hexagonal BN, -1% uniaxial deformation along [11-20] by HSE06@PBE → calculated smallest direct gap 4.874 eV; vs observed: BN (hexagonal (h-BN), P63/mmc): smallest direct gap = 6.4 eV (film, 300 K, photocurrent spectroscopy)
In2PAs (space group P-4m2), +2.25% biaxial strain parallel to (001) by r²SCAN → calculated smallest direct gap 0.293 eV